{"formula": "Ga6PAs3Sb2", "sg": "C222", "xc": "PBE0-1/3", "calculated widest gap near the Fermi level [eV]": 1.971, "calculated gap between filled and empty levels [eV]": 1.971}
{"formula": "LiMgN", "sg": "F-43m", "case": "neutral N vacancy, 48-atom cell", "measured": "undoped LiMgN (alloy, Fm-3m): band gap = 3.2 eV (photoacoustic spectroscopy)", "xc": "DD-r2SCANH", "calculated widest gap near the Fermi level [eV]": 3.002, "calculated gap between filled and empty levels [eV]": 0.000}